Simulation summary

Ir
functional: LDA
volume: 14 Å³ per atom
experiment: volume = 14.15 Å³/atom (diffraction)